DFT results

Calculations on Pb2MgSnSe4 in P2/m, no. 10 (+0.75% uniaxial strain along [010]) with r²SCAN yield a volume per atom of 26.8 A^3/atom. Calculations on Co6Zn3Si2Ge in Cmmm, no. 65 (+1% biaxial strain in the (001) plane) with HSE12 yield a N(E) within ~0.4 eV of EF of 0.282 states/eV per atom, a strain energy of 2.416 meV per atom and a mean in-plane normal stress in the tension-positive convention of 3.432 GPa. With r²SCAN, we obtain for Y3Au2Zn in P4/mmm a N(E) within ~0.2 eV of EF of 0.578 states/eV per atom, a direction-averaged Drude plasma frequency of 4.447 eV, a basal-plane Drude plasma energy ħω_p of 4.529 eV, a Drude plasma energy ħω_p along the c axis of 4.277 eV, an orientation-averaged ρλ product of 14.16 10⁻¹⁶ Ω m² and a basal-plane ρλ of 13.52 10⁻¹⁶ Ω m². With rVV10, we obtain for BiSbSe2Te in P2_1/m, no. 11 an enthalpy of formation of -0.24 eV atom⁻¹. Calculations on TiTaSi in I4/mmm, no. 139 with HSE06 yield a calculated bandgap of 0.00 eV. Calculations on Ir3Ga2Al in P4/mmm, no. 123 (+1.5% biaxial strain in the (001) plane, other dimensions held) with TM yield a strain energy of 10.71 meV per atom and a mean in-plane normal stress in the tension-positive convention of 8.007 GPa. Calculations on B3As2Sb in I-4m2 (-1% biaxial strain in the (001) plane) with r²SCAN yield a strain energy of 2.755 meV per atom and a mean in-plane normal stress in the tension-positive convention of -2.911 GPa. With rVV10, we obtain for Li3Tl in Fm-3m, no. 225 a lowest optical-branch frequency at the BZ center (negative for an imaginary mode) of 177.3 cm-1. With PBEsol+D3(BJ), we obtain for Ag2CdGeTe4 in I-42m, no. 121 an enthalpy of formation of -0.01 eV atom⁻¹. Calculations on Rb2K2Sr3CaSb4 in Fmm2, no. 42 with MACE-MPA-0+D3(BJ) (machine-learned potential) yield an enthalpy of formation of -0.77 eV atom⁻¹. Calculations on W2GaC in R3m, no. 160 (+1.2% biaxial strain in the (0001) plane) with HSE06 yield a N(E) within ~0.2 eV of EF of 0.440 states/eV per atom, an average band velocity magnitude at EF of 6.285 10⁵ m/s, a strain energy of 3.375 meV per atom and a mean in-plane normal stress in the tension-positive convention of 3.421 GPa. With PET-OMAD-S (machine-learned potential), we obtain for InAl5 in P4/mmm, no. 123 a volume per atom of 17.8 A^3/atom. With HSE06, we obtain for Mg5InAl in P4/mmm, no. 123 a calculated bandgap of 0.00 eV. With optB86b-vdW, we obtain for TaNiSi in P-62m, no. 189 an enthalpy of formation of -0.58 eV atom⁻¹. With r²SCAN, we obtain for MgAg2SnSe4 in I-42m, no. 121 an electron band mass of 0.10 m_0. With BEEF-vdW, we obtain for Cs2TeN2 in R-3m a lowest optical-branch frequency at the BZ center (negative for an imaginary mode) of 52.27 cm-1. With PET-MAD-S 1.6 (machine-learned potential), we obtain for Au2HgGeTe4 in I-42m (+1% uniaxial strain along [100]) a volume per atom of 31.7 A^3/atom. Calculations on NbTaSi2C4 in P3m1, no. 156 (-0.8% uniaxial strain along [11-20]) with PBEsol yield a lowest optical-branch frequency at the BZ center (negative for an imaginary mode) of 73.46 cm-1. With PBEsol, we obtain for NbPSe in Immm, no. 71 (remark: without LO-TO splitting) a maximum zone-center phonon frequency (no LO-TO splitting) of 401 cm-1. Calculations on Sc3InY2N6 in P3m1 with evGW0@PBEsol yield a calculated direct gap Eg,dir of 1.886 eV. With LDA, we obtain for MgHg2S3 in Immm, no. 71 (on the lattice of MgCd2S3) a N(E) within ~0.2 eV of EF of 0.289 states/eV per atom. With HSE06, we obtain for In3Al2As5 in R3m (at 2 GPa) a volume per atom of 25.4 A^3/atom. Calculations on PtCuAl2 in I-4m2 with r²SCAN+rVV10 yield a basal-plane ρλ of 12.41 10⁻¹⁶ Ω m² and a ρ0λ along c of 21.28 10⁻¹⁶ Ω m². Calculations on ordered BaS0.5Te0.5 in R3m, no. 160 with PET-MAD-S 1.6 (machine-learned potential) yield a direction-averaged lattice contribution to the thermal conductivity at 300 K of 2.328 W/m-K, a lattice thermal conductivity perpendicular to the c axis at 300 K of 2.221 W/m-K, a c-axis component of the lattice thermal conductivity tensor at 300 K of 2.540 W/m-K and a directionally averaged lattice thermal conductivity at 300 K without isotope scattering of 2.347 W/m-K. With OFR2, we obtain for TiAg in P4/mmm, no. 123 a N(E) within ~0.2 eV of EF of 1.297 states/eV per atom and an average band velocity magnitude at EF of 3.704 10⁵ m/s. Calculations on CsGaSbH in P3m1, no. 156 with r²SCAN yield a volume per atom of 28.5 A^3/atom. With HSE12s+SOC, we obtain for ruthenium aluminide (RuAl) in I4_1/amd, no. 141 (on the lattice of RuPt) a calculated bandgap of 0.00 eV. As measured, unstrained RuAl (Pm-3m) has a band gap of 0 eV (metallic, no gap). Calculations on AlBPSb in P3m1, no. 156 with PBEsol (remark: doubtful) yield a relative permittivity εr (electronic contribution, averaged over directions) of 10.73 and a directionally averaged long-wavelength refractive index of 3.276. Calculations on GeSc2Te4 in R3m, no. 160 with r²SCAN+rVV10 yield an enthalpy of formation of -0.99 eV atom⁻¹. Calculations on InAl3P2As2 in Amm2, no. 38 (+3.6% uniaxial strain along [100]) with LDA yield a volume per atom of 22.6 A^3/atom. With PBEsol, we obtain for WNi2Ag in P4/mmm, no. 123 an elastic stiffness c13 of 162.0 GPa, an elastic stiffness c33 of 247.9 GPa, an elastic stiffness c44 of 105.6 GPa, a direction-averaged Drude plasma frequency of 5.722 eV, a basal-plane Drude plasma energy ħω_p of 5.958 eV and a Drude plasma energy ħω_p along the c axis of 5.219 eV. With mBEEF, we obtain for La4S2TeSeH4 in C2/m a volume per atom of 19.8 A^3/atom.